First-principles data

At the PET-OMat-S+D3(BJ) (machine-learned potential) level, InVO4 (F-43m, cubic) (remark: without LO-TO splitting) shows a highest zone-center phonon of 963 cm⁻¹. In the lab, InVO4 (Cmcm) shows a highest zone-centre phonon of 918 cm⁻¹ (Raman). At the TM level, Hf2ZrVN4 (Pmm2) shows a formation energy of -1.59 eV per atom. According to r²SCAN, Cu3Ir4Si2 (P-3m1, trigonal) has a formation energy of -0.28 eV per atom. According to optB88-vdW, AlBiSe2 (C2/c) (on the lattice of AlBiS2) has a density of states within about 0.4 eV of the Fermi level of 0.119 states/eV per atom. At the PBEsol level, SrPd3Au2 (P6/mmm, hexagonal) (remark: without LO-TO splitting) shows a highest zone-center phonon of 234 cm⁻¹. At the SevenNet-l3i5 (machine-learned potential) level, Ti2Cr (Cmcm, orthorhombic) ((001) in-plane biaxial strain of -1%) (remark: without LO-TO splitting) shows a highest zone-center phonon of 260 cm⁻¹. According to HSEsol, TaWS2Se2 (P3m1) has a theoretical band gap of 0.00 eV. According to AM05, Ba2ZrHfO6 (P4/mmm) has a volume of 14.5 Å³ per atom. According to r²SCAN, AgInSe (Cmcm, orthorhombic) (at the lattice parameters of KInSe) has a lowest optical phonon at the zone centre (negative if imaginary) of -80.18 cm⁻¹. At the r²SCAN level, Cd2HgAsI3 (Pm, monoclinic) shows an electron effective mass of 0.17 electron masses. At the PBEsol+D3(BJ) level, ZnGaAlO4 (I-4, tetragonal) (remark: doubtful: it includes the strain energy of another functional's geometry) shows a formation energy of -2.05 eV per atom. According to r2SCAN+D3(BJ), Ti2PtS3Se3 (P3m1, trigonal) (at the lattice parameters of Sn2PtS3Se3) (remark: without LO-TO splitting) has a highest zone-center phonon of 316 cm⁻¹.